DFT results

With LDA, we obtain for In2Al5AsSb6 in #8 a hole mass (harmonic mean over directions) of 0.130 m_e. With HSE06@PBE, we obtain for a sheet of W2Mo2SeS3Te4 (remark: doubtful) an ionization potential of 5.85 eV. Calculations on Ta3MoGe4Si4 in I4mm with MACE-MPA-0 (machine-learned potential) yield a shear modulus (Hill average) of 111.4 GPa, a Young's modulus (Hill average) of 271.1 GPa, an elastic constant C11 of 327.1 GPa, an elastic constant C12 of 48.17 GPa, an elastic constant C13 of 78.01 GPa and an elastic constant C33 of 382.1 GPa. Calculations on SnSi5Ge6 in #156 with revTPSS yield an energy of formation of 0.05 eV per atom. Calculations on the (11-20) surface plane of SnSi3 in #156 (6.0 Å film, hydrogen-capped) with LAK yield an ionization potential of 5.35 eV. With rev-vdW-DF2, we obtain for a 2D sheet of SiP2 in #55 (2 layers) a calculated band gap of 1.04 eV. In experiments on bulk SiP2 (Pbam), the optical gap is 1.89 eV (300 K, optical absorption). With r2SCAN, we obtain for the (010) surface plane of Cd2ZnSeTe2 in #44 (6.6 Å film) a mean distance to the nearest neighbour of 2.640 Å, a distance between the film's outermost nuclei of 5.011 Å and a shortest distance between two atoms of 2.484 Å. Calculations on Sr2CuO4 in #139 with PBE (remark: doubtful: it includes the strain energy of another functional's geometry) yield an energy of formation of -1.75 eV per atom. Calculations on Cd3HgS4 in P-43m with PBE yield a volume of 25.8 Å³ per atom. With PBEsol, we obtain for the (10-10) surface of CsCdBr3 in P63/mmc (13.2 Å film) an electron affinity of 2.69 eV. Calculations on NiCo2Si6 in #164 with r2SCAN yield a density of states within about 0.2 eV of the Fermi level of 0.209 states/eV per atom. With AM05, we obtain for HfZrO4 in #7 (remark: doubtful: it includes the strain energy of another functional's geometry) an energy of formation of -3.52 eV per atom. Calculations on the (11-20) surface plane of rhombohedral GeSe in #160 (15.7 Å film) with TPSS yield a calculated band gap of 0.60 eV. Measurements on bulk GeSe (orthorhombic, Pnma) find a band gap of 1.16 eV. With r2SCAN, we obtain for face-centered cubic Pd a lattice constant a of 3.908 Å. In experiments on it, a = 3.891 Å (fcc, powder, 298 K, X-ray diffraction). With PBEsol, we obtain for the (311) surface plane of β-Co (10.4 Å film) a surface energy of 2.98 J/m². When Co (Fm-3m) is measured, the mean surface energy is 2.282 J/m² (high temperature, near melting point). With MACE-MPA-0 (machine-learned potential), we obtain for KIn2Ga in #216 (remark: doubtful: the cell and its end members may not have kept one structure) an energy of mixing from KIn3 and KGa3 in the Fm-3m structure of -3.597 meV/atom.